Simulation summary

## Fe7Ni [Cmmm], neutral Fe-on-Ni antisite, 32-atom cell
PW91 results
mean density of states in a window of roughly ±0.4 eV centred on E_F: 1.074 states/eV per atom
spin polarisation in the vicinity of the Fermi level: 1.93 %
net spin magnetization integrated over the cell: 67.45 μB
maximum local spin moment: 2.357 μB

## Al2TeSe [P63mc], As substituting for Se, 1 in 8
r2SCAN results
remark: doubtful: the moment doesn't fit the electron count, so bands are partly filled on this k-mesh
net spin magnetization integrated over the cell: 0.556 μB
maximum local spin moment: 0.078 μB

## (111) gamma-Ni surface, 10.0 Å film
PBE results
mean density of states in a window of roughly ±0.2 eV centred on E_F: 1.684 states/eV per atom
spin polarisation in the vicinity of the Fermi level: -79.85 %
maximum local spin moment: 0.700 μB

## (11-20) trigonal In2NP surface [P3m1, no. 156], 3.8 Å film
PET-MAD-S 1.6 (machine-learned potential) results
surface energy per unit area: 0.48 J/m2

## monoclinic Ga4PAs2Sb [Cm, no. 8]
PET-OMAD-S (machine-learned potential) results
VRH shear modulus G: 35.92 GPa
Hill Young's modulus E_H: 90.44 GPa
isotropic Poisson ratio (VRH): 0.259
estimated Vickers hardness (empirical correlation): 5.425 GPa
speed of sound (longitudinal, polycrystalline): 4.616 km/s
v_t (polycrystal): 2.634 km/s

## monoclinic Na3BiO4 [P2/c, no. 13], substitutional tin on the bismuth site, 1 in 4
HSE06 results
computed largest energy gap near the Fermi level: 1.812 eV
computed energy of the lowest unoccupied state relative to the highest occupied state: 1.675 eV
net spin magnetization integrated over the cell: 1 μB
maximum local spin moment: 0.424 μB
experimental value: undoped Na3BiO4 (monoclinic, P2/c): band gap = 2.61 eV (powder)

## monoclinic WMoS2Se2 [Cm, no. 8], free-standing 2D crystal, 3 layers
HSE03 results
computed lowest direct band-gap energy E_dir: 1.759 eV
experimental value: WMoS2Se2 (alloy, P63/mmc): optical gap = 1.74 eV (nanostructure, UV-Vis absorbance)

## orthorhombic YScAlN3 [Imm2, no. 44]
PBE results
volume: 11.7 A^3/atom

## monoclinic TiTaNbC3 [Cm, no. 8], neutral antisite tantalum on the titanium sublattice, under +0.75% of biaxial strain in the (10-10) plane, 24-atom cell, from the pure elements
MACE-MPA-0 (machine-learned potential) results
defect formation energy: 0.57 eV

## (110) γ-CuBr surface, 8.1 Å film
HSE06 results
computed bandgap: 2.89 eV
experimental value: bulk CuBr (F-43m): band gap = 3.07 eV

## orthorhombic InAl2P2As [Imm2, no. 44]
PBEsol results
compression modulus: 75 GPa

## IrCuAl4 [I422]
PET-MAD-S 1.6 (machine-learned potential) results
lowest optical phonon frequency at Γ (imaginary shown as negative): 144.3 cm⁻¹

## rhombohedral PbSiCTe [R3m, no. 160]
RPBE results
computed lowest direct band-gap energy E_dir: 0.501 eV

## LaNiSi2 [Cmcm], (001) surface, 6.1 Å film
PBEsol results
WF: 3.84 eV

## BaAl2 [Fd-3m], neutral Ba vacancy, 24-atom cell
r2SCAN results
mean radial shift ⟨Δr⟩ of the defect's first neighbours (negative if inward): -0.040 Å
maximum change in position of a host atom: 0.158 Å

## hexagonal LiYGa4 [P-6m2, no. 187]
PBE results
heat of formation: -0.50 eV atom⁻¹

## cubic EuTe [Fm-3m, no. 225]
PBEsol results
a-axis length: 6.373 Å
density: 7.174 g cm⁻³
average nearest-neighbor distance: 3.187 Å
shortest interatomic distance: 3.187 Å
experimental value: a = 6.6 Å (NaCl type, 298 K), density = 6.45 g/cm³ (rock salt)

## cubic CoSe2 [Pa-3], Te substituting for Se, 12.5% Te
r2SCAN results
mean density of states in a window of roughly ±0.4 eV centred on E_F: 0.323 states/eV per atom
spin polarisation in the vicinity of the Fermi level: 74.87 %
net spin magnetization integrated over the cell: 3.826 μB
maximum local spin moment: 1.241 μB

## Zr10Al6O [P-31m], neutral Zr vacancy (site 2 of 3), 34-atom cell
r2SCAN results
mean density of states in a window of roughly ±0.4 eV centred on E_F: 0.858 states/eV per atom

## trigonal Cd2HgS2Se [P3m1, no. 156], substitutional aluminum on the mercury site, 1 in 4
RPBE results
remark: doubtful
substitutional energy: -0.82 eV

## Ga4PAsSb2 [Cm], (010) surface, 8.3 Å film
rSCAN results
electron affinity: 4.05 eV

## Sn2GeSb6Se6Te6, free-standing 2D crystal
CHGNet 0.3.0 (machine-learned potential) results
remark: doubtful: the cell and its end members may not have kept one structure
mixing energy relative to isostructural GeSb2Se2Te2 and SnSb2Se2Te2 sheets: -8.315 meV per atom

## (010) orthorhombic Ge2N2O surface [Cmc21, no. 36], 8.8 Å film
SevenNet-l3i5 (machine-learned potential) results
surface energy per unit area: 1.58 J/m2

## SnGeSe2 [Pmc21], sheet, 2 layers
LDA results
remark: doubtful
electron affinity: 4.29 eV